Calculated properties

[WC] Cd5HgSTe5 in No. 25: calculated Eg = 0.31 eV
[SevenNet-l3i5 (machine-learned potential)] SrPtZn4 in P-6m2: lowest optical phonon frequency at Γ (imaginary shown as negative) = 64.75 1/cm
[PET-OMat-S (machine-learned potential)] Ti6In2N in No. 164 (remark: doubtful: the cell is unstable against strain in DFT): bulk modulus B0 = 115 GPa
[r²SCAN] Zr2CoNi in No. 38, -3% axial strain in the [001] direction: mean atomic volume = 16.2 Å^3/atom
[PET-MAD-S 1.6 (machine-learned potential)] Cd3Hg2ZnTe6 in No. 8: lowest optical phonon frequency at Γ (imaginary shown as negative) = 19.25 1/cm
[r²SCAN] InAl2N2As in No. 156: density ρ = 4.942 g/cm³, average nearest-neighbor distance ⟨dNN⟩ = 2.044 Å, a-axis length = 3.069 Å, cell length c = 22.39 Å, average distance from the In site to the atoms in its nearest-neighbour shell = 2.258 Å
[PBEsol+DMFT] Ba3Ta2CrO9 in No. 164, -2% axial strain in the [0001] direction: calculated Eg = 0.00 eV
[M08-SO] cobaltous chloride in No. 225 (remark: not the ground state): calculated Eg = 6.72 eV; vs experiment: CoCl2 (R-3m): optical gap 3.35 eV (single crystal, charge-transfer absorption edge)